Computed values

K2ZrTaN6 (space group Fm-3m) by PBEsol -> formation energy from the elements 0.20 eV atom⁻¹
MnAgCuAl (space group F-43m, cubic) by PBEsol -> incompressibility 127 GPa
GaAlBAs3 (space group Cm, monoclinic) by SevenNet-0 (machine-learned potential) (remark: without LO-TO splitting) -> highest Γ-point phonon frequency 573 cm-1
Zr3SiP (space group Cmcm, orthorhombic) by optB86b-vdW -> average DOS within approximately ±0.2 eV of the Fermi level 0.680 states/eV per atom
RbCuGaF6 (space group P312) by rSCAN -> degree of spin polarisation around EF -100 %, largest atomic spin magnetic moment 0.783 μ_B
GaBN2 (space group P-4m2, tetragonal) by HSE06 -> average volume per atom 8.3 A^3/atom
chalcopyrite cadmium germanium diphosphide by HSE06 -> average volume per atom 22.5 A^3/atom [expt.: volume 22.15 Å³/atom (diffraction)]
Mn3Ag4In (space group I4/mmm), on the lattice of Mn3Pd4In by PBEsol+DMFT -> largest lasting magnetic moment of any d shell in the paramagnetic regime 3.673 μ_B, max. instantaneous d moment 3.777 μ_B
CsZn4P2As (space group P4/mmm) by PBEsol (remark: doubtful: the gap is so narrow that the bands may be crossed or inverted) -> calculated lowest direct band-gap energy E_dir 0.108 eV
Co4Fe5Ni (space group P2/m, monoclinic) by PBEsol -> density 8.720 g/cm^3, average nearest-neighbor distance 2.408 Å, cell parameter a 4.034 Å, lattice parameter b 2.720 Å, c 10.01 Å, conventional unit-cell parameter β 95.74 degrees
Cu2GeSe3 (space group Cmc21), -0.5% biaxial strain in the (010) plane by HSE06 -> calculated Eg 0.97 eV [expt.: unstrained Cu2GeSe3 (Imm2): band gap 0.8 eV (thermal gap)]
Cd6S2SeTe3 (space group Cm, monoclinic) by AM05 -> hole eff. mass (directional harmonic avg.) 0.166 m₀